Calculated properties

[CHGNet 0.3.0 (machine-learned potential)] Ag3SnSr4 in #25, +1% isotropic strain within the (001) plane: volume = 34 Å³ per atom
[HSE] InNbO4 in P2/c: volume = 12 Å³ per atom [lab value: volume = 11.96 Å³/atom (diffraction)]
[r²SCAN] Mg2Pb5S5Se2 in Cm, -3% uniaxial strain along [010]: mean electron effective mass = 0.27 electron masses
[r2SCAN+D3(BJ)] Br6Ca6O2S in #162, in the unit cell of Ca6SO2Cl6: bulk modulus = 56 GPa
[GGA-PBEsol] Sc3As2Se in P63/mmc, on the lattice of Sc3As2Te: density of states within about 0.4 eV of the Fermi level = 0.338 states/eV per atom
[DFT-LDA] Al5CoNi4 in #156, -2.4% isotropic strain within the (0001) plane: density of states within about 0.2 eV of the Fermi level = 0.703 states/eV per atom, spin polarisation near the Fermi level = -18.63 %, largest spin moment on one atom = 0.856 μB, energy relative to the unstrained cell = 13.29 meV/atom, mean in-plane stress, positive in tension = -7.614 GPa
[GGA-PBEsol] CoRu2Y2 in #71: density of states within about 0.2 eV of the Fermi level = 0.781 states/eV per atom, spin polarisation near the Fermi level = -20.51 %, shear modulus (Hill average) = 39.55 GPa, Young's modulus (Hill average) = 107.7 GPa, largest spin moment on one atom = 1.030 μB, Poisson's ratio (Hill average) = 0.361
[SevenNet-l3i5 (machine-learned potential)] Pd7Rh2 in #69: lowest optical phonon at the zone centre (negative if imaginary) = 96.80 cm⁻¹
[HSE] MgMn2Pt9 in P4/mmm: net magnetic moment = 0.8 μB per atom
[MACE-MPA-0 (machine-learned potential)] Y3Pt3Sn in Cmcm: lowest optical phonon at the zone centre (negative if imaginary) = 36.00 cm⁻¹
[HSEsol] Hf2Li4SSe5 in #6: onset of strong absorption (10 per μm) = 2.849 eV, reflectance at 589 nm = 25.92 %, refractive index at 589 nm = 3.072, extinction coefficient at 589 nm = 0.078, refractive index at 193 nm = 2.403, extinction coefficient at 193 nm = 1.733
[PBEsol+DMFT] F6PdZr in #148, under 3 GPa pressure: largest lasting moment of a d shell in the paramagnet = 1.842 μB, largest instantaneous moment of a d shell = 1.882 μB
[EAM (force field)] A15 AuZr3, -1% isotropic strain within the (110) plane: volume = 23 Å³ per atom [lab value: unstrained AuZr3 (Pm-3n): volume = 20.64 Å³/atom (diffraction)]
[HSE06+D3(BJ)] HfSe3 in Cmcm, at 1 GPa: calculated smallest direct gap = 1.185 eV
[GGA-PBEsol] Li2MgS4Si in #82: calculated smallest direct gap = 3.501 eV
[CHGNet 0.3.0 (machine-learned potential)] Co2Ga2IrNi3 in #115, +0.75% isotropic strain within the (001) plane (remark: doubtful: it relaxed to a cell whose proportions differ from the given one's by over 8%): volume = 12 Å³ per atom
[vdW-DF-C09] C12H10Cl2ZnN2O4 in #2 (remark: doubtful: it includes the strain energy of another functional's geometry): formation energy = -0.4 eV per atom
[PET-MAD-S 1.6 (machine-learned potential)] CN3Nb4 in #65: formation energy = -1.1 eV per atom
[DFT-LDA] Cr2O5Sr2 in #47, ↑↓↑↓ spin stacking of (001) planes: energy relative to the ferromagnetic start = -116.3 meV per Cr atom
[PET-OMat-S (machine-learned potential)] CrF6Na in #225: shear modulus (Hill average) = 9.77 GPa, Young's modulus (Hill average) = 25.58 GPa, elastic constant C11 = 52.65 GPa, elastic constant C12 = 7.26 GPa, elastic constant C44 = 5.10 GPa, Poisson's ratio (Hill average) = 0.310
[GGA-PBEsol] Ag3Te4V in #215: hole mass (harmonic mean over directions) = 0.415 m_e, shear modulus (Hill average) = 8.62 GPa, Young's modulus (Hill average) = 22.82 GPa, elastic constant C11 = 38.27 GPa, elastic constant C12 = 13.19 GPa
[PET-OMat-S+D3(BJ) (machine-learned potential)] wurtzite MgTe in P63mc: volume = 33 Å³ per atom [lab value: volume = 33.00 Å³/atom (diffraction)]
[HSE] O12Sc6W in #148, under 1.5 GPa pressure: calculated band gap = 4.2 eV
[SevenNet-0 (machine-learned potential)] FeNi5Pd in Imm2 (remark: without LO-TO splitting): highest zone-center phonon frequency = 279 cm⁻¹
[r2SCAN+D3(BJ)] tantalum ditelluride (TaTe2) in #160, under 6 GPa pressure: calculated band gap = 0.0 eV [lab value: TaTe2 (C2/m) at ambient pressure: band gap = 0 eV (metallic, no gap)]
[MS0] Al8Sb7As in Fmm2: calculated band gap = 1.6 eV
[r²SCAN] As2BaSb in #12, under 1 GPa pressure: calculated band gap = 0.0 eV
[HSE] Al3As2InP2 in #156: mean electron effective mass = 0.35 electron masses
[SevenNet-0 (machine-learned potential)] FeMgSc2 in #123, biaxially strained by +2% in the (001) plane, cell otherwise fixed: lowest optical phonon at the zone centre (negative if imaginary) = 27.22 cm⁻¹
[PET-OMat-S (machine-learned potential)] NiP2U in #129, biaxially strained by +1.5% in the (001) plane, cell otherwise fixed: energy relative to the unstrained cell = 6.783 meV/atom, mean in-plane stress, positive in tension = 4.431 GPa
[r2SCAN+rVV10] S4SnTe in #2, +1% isotropic strain within the (100) plane: calculated smallest direct gap = 1.104 eV
[DFT-LDA] CH3Cl in #14, under 4 GPa pressure: mean electron effective mass = 1.38 electron masses